r2SCAN predicts that CrB (Cmcm) has a heat of formation of -0.42 eV/atom. In experiments on it, the formation enthalpy is -75.31 kJ/mol (298 K).

r²SCAN+rVV10 gives orthorhombic Ag$_{2}$SeO$_{4}$ (Fddd) a heat of formation of -0.57 eV/atom. Measurements on it find a formation enthalpy of -420.5 kJ/mol (compiled standard enthalpy of formation).